Compound  Space group  System  experiment  Method  Remark  Result
tetragonal BaO2  I4/mmm  -2% uniaxial strain along [100]  unstrained BaO2 (I4/mmm): volume = 16.33 Å³/atom (diffraction)  PET-MAD-S 1.6 (machine-learned potential)  -  mean atomic volume 16.3 Å³/atom
Nb6CN2  P-31m  -  -  PBEsol  -  incompressibility 270 GPa
BaTiAs2  P63/mmc  on the lattice of BaHfAs2  -  MS-PBEl  -  electronic density of states near the Fermi level (within about 0.2 eV) 0.249 states/eV per atom
HfZrPt2Ga4  Amm2  at 8 GPa  -  PBEsol  -  electronic density of states near the Fermi level (within about 0.2 eV) 0.357 states/eV per atom
Mn3BiI3  Pm  -  -  PET-OMat-S (machine-learned potential)  not the ground state  incompressibility 14 GPa
BeLi2Cl4  I-42m  -  -  r2SCAN  -  mean atomic volume 21.7 Å³/atom
ZnC4H4SeS3  P1  -  -  r2SCAN  -  total (electronic + ionic) dielectric constant 4.6
NaLuO2  I41/amd  on the lattice of NaYO2  -  r2SCANh  -  computed min. direct gap 5.202 eV
SrZn2AlSi  Imm2  on the lattice of CaZn2AlSi  -  PBEsol  -  computed E_g 0.00 eV
SICl  P1  -  -  rVV10  doubtful: it relaxed to a cell whose proportions differ from the given one's by over 8%; without LO-TO splitting  highest-frequency Γ mode without LO–TO splitting 426 cm^-1
AuAgCl6  P312  +2.25% shear strain between [0001] and [1-100]  -  PBEsol  -  lowest Γ-point phonon frequency excluding acoustic modes (imaginary reported as negative) 38.69 cm^-1
KAsF6  R-3  +1.5% uniaxial strain along [0001]  -  HSE06  -  computed min. direct gap 8.142 eV
NiCrF6  R-3  on the lattice of NiMoF6  -  r2SCAN+rVV10  -  magnetic moment per atom 0.00 μB/atom
ZnAl2SnO6  P-3m1  +2.4% biaxial strain in the (0001) plane, other dimensions held  -  r2SCAN+D3(BJ)  -  avg. NN distance r_NN 1.899 Å; min. Zn–1NN distance 2.133 Å; longest Zn–X distance (X = first-shell neighbor) 2.133 Å
Sr2TlTaO6  C2/m  -  -  r2SCAN  -  mean atomic volume 14.1 Å³/atom
NaHS  I4mm  -  -  r2SCAN  -  mean atomic volume 18.6 Å³/atom